{"compound": "Cu₂NiMnO₆", "space_group": "R3", "method": "HSE06 hybrid DFT", "calculated band gap [eV]": 2.04}
{"compound": "CaVB₄", "space_group": "P6/mmm", "method": "r2SCAN meta-GGA", "phonon-limited resistivity at 300 K along the best direction in r2SCAN [μΩ cm]": 17.48, "ratio of the highest to the lowest resistivity by direction in r2SCAN": 2.59, "phonon-limited resistivity at 77 K by Ziman's formula in r2SCAN [μΩ cm]": 1.03, "rise of the phonon-limited resistivity with temperature at 300 K in r2SCAN [% per K]": 0.499, "Drude lifetime of the electrons at 300 K in r2SCAN [fs]": 12.9, "plasma energy in r2SCAN [eV]": 4.15}
{"compound": "Ba₄TiSn₃O₁₂", "space_group": "Im3̄m", "method": "HSE06 hybrid DFT", "volume [Å³ per atom]": 13.6}
{"compound": "Lu5YNiCu3", "space_group": "P4mm", "method": "r2SCAN meta-GGA", "density [g/cm³]": 9.53, "cohesive energy [eV/atom]": 4.44, "states at Fermi level [per eV per atom]": 0.737}
{"compound": "Zr₂Ga", "space_group": "I4/mcm", "method": "r2SCAN meta-GGA", "energy of formation [eV per atom]": -0.53, "experiment": "formation enthalpy -160 kJ/mol, or -0.553 eV per atom (give or take 0.022, by direct synthesis calorimetry)"}
{"compound": "BaZn₅", "space_group": "P6/mmm", "method": "r2SCAN meta-GGA", "net moment [μB per atom]": 0.00}
{"compound": "rhombohedral cesium germanium tribromide", "method": "r2SCAN+rVV10", "change of the mean refractive index with pressure [10⁻³ per GPa]": 228.02, "largest stress-optic coefficient [per TPa]": 150.23, "largest acousto-optic figure of merit for longitudinal sound [10⁻¹⁵ s³/kg]": 1441.7}
{"compound": "CaNiF₆", "space_group": "R3̄", "method": "r2SCAN+U", "volume [Å³ per atom]": 12.8}
{"compound": "LaMg₂As₂", "space_group": "P3̄m1", "method": "DFT (PBEsol)", "phonon-limited resistivity at 300 K along the best direction [μΩ cm]": 28.80, "ratio of the highest to the lowest resistivity by direction": 14.30, "phonon-limited resistivity at 77 K by Ziman's formula [μΩ cm]": 7.85, "rise of the phonon-limited resistivity with temperature at 300 K [% per K]": 0.35, "Drude lifetime of the electrons at 300 K [fs]": 10.2, "plasma energy in PBEsol [eV]": 3.39}
{"compound": "Zr₅Ge₃", "space_group": "P6₃/mcm", "method": "r2SCAN meta-GGA", "net moment [μB per atom]": 0.00}
{"compound": "Ag₂InS₂I", "space_group": "Cmc2₁", "method": "r2SCAN+rVV10", "energy of formation [eV per atom]": -0.43}
{"compound": "Ta₃O₇F", "space_group": "Pmmn", "method": "r2SCAN meta-GGA", "electronic permittivity": 5.02}
{"compound": "LuPd₂Au", "space_group": "P4/mmm", "method": "r2SCAN meta-GGA", "resistivity at 300 K [μΩ cm]": 9.8}
{"compound": "CaGa₂SiO₆", "space_group": "P2₁", "method": "r2SCAN, averaged at 300 K", "mean hole mass [mₑ]": 5.58}
{"compound": "Sr₂ICl₃", "space_group": "Pn3̄m", "method": "r2SCAN+rVV10", "remark": "without LO-TO splitting", "top optical phonon [cm⁻¹]": 179}
{"compound": "CaRhHgH", "space_group": "P6̄m2", "method": "r2SCAN meta-GGA", "phonon-limited resistivity at 300 K along the best direction in r2SCAN [μΩ cm]": 10.79, "ratio of the highest to the lowest resistivity by direction in r2SCAN": 1.12, "phonon-limited resistivity at 77 K by Ziman's formula in r2SCAN [μΩ cm]": 1.75, "rise of the phonon-limited resistivity with temperature at 300 K [% per K]": 0.40, "Drude lifetime of the electrons at 300 K in r2SCAN [fs]": 18.5, "plasma energy in r2SCAN [eV]": 4.87}
{"compound": "rhodium monoboride (RhB)", "space_group": "P6₃/mmc", "method": "DFT-LDA", "reflectance at 58.4 nm by TDDFT [%]": 20.6, "reflectance at 30.4 nm by TDDFT [%]": 1.97, "depth of absorption at 58.4 nm by TDDFT [nm]": 6.0, "depth of absorption at 30.4 nm by TDDFT [nm]": 12.8}
{"compound": "Na2P2O3S3", "space_group": "P1", "method": "HSE06 hybrid DFT", "calculated least direct gap [eV]": 5.36}
{"compound": "BaPb2P2", "space_group": "R3m", "method": "r2SCAN meta-GGA", "energy of formation [eV per atom]": -0.62}
{"compound": "Cd₂ZnTe₃", "space_group": "C2", "method": "r2SCAN+rVV10", "calculated Kane energy of the transition across the least direct gap [eV]": 12.91, "calculated height of the onset of absorption above the band gap [eV]": 0.07}
{"compound": "stannite Cu2ZnGeS4", "space_group": "I-42m", "method": "HSE06 hybrid DFT", "calculated band gap [eV]": 1.71, "experiment": "band gap 2.25 eV (stannite, 300 K, direct)"}
{"compound": "AuPbSn", "space_group": "R3m", "method": "r2SCAN meta-GGA", "energy of formation [eV per atom]": -0.03}
{"compound": "CuGeSiP₃", "space_group": "Cc", "system": "temperature: 300, doping: 20", "method": "r2SCAN's bands with HSE06's correction to the gap (with spin-orbit coupling)", "calculated band gap with spin-orbit coupling, negative for an overlap [eV]": 0.88}
{"compound": "YNi₂P₂", "space_group": "I4/mmm", "method": "r2SCAN meta-GGA", "resistivity at 300 K of a square wire 8 nm wide in r2SCAN [μΩ cm]": 26.3}